DFT results

C6H3Cl2NO2 (P21/m), at 4 GPa by HSE06+D3(BJ) → calculated band gap E_g 2.9 eV
In3Al2P2Sb3 (R3m) by HSE06 → calculated band gap E_g 0.3 eV
SiTe (Cmc2_1), uniaxial [001] strain of +1.5% by TASK → calculated band gap E_g 1.1 eV [experimental value: unstrained SiTe (amorphous): optical gap = 1.24 eV (mobility edge to mobility edge transition, pump-probe reflectivity)]
Cs2NiBi2 (Cmcm) by TASK → calculated band gap E_g 0.8 eV
Mg2C (Fm-3m), -2.25% biaxial strain in the (001) plane by PBEsol+D3(BJ) → calculated band gap E_g 0.6 eV
CuGa2PS2 (I-4m2) by HSE06 → calculated band gap E_g 1.6 eV
In3VO7 (R3m), +2% biaxial strain in (0001), no Poisson relaxation by HSE06 → calculated band gap E_g 4.0 eV
Ga4BP5 (R3m), at 3 GPa by HSE06 → calculated band gap E_g 1.5 eV
BaLi2GeS4 (I-4) by HSE06 → calculated band gap E_g 3.4 eV [experimental value: BaLi2GeS4 (I-42m): band gap = 3.66 eV (powder)]
Mg3TeSe2 (Immm) by GLLB-SC → calculated band gap E_g 2.4 eV
AuAg4 (Immm) by HSE12 → calculated band gap E_g 0.0 eV
SnPtS2Se2 (Pm) by GW (G0W0@r2SCAN) → calculated band gap E_g 1.1 eV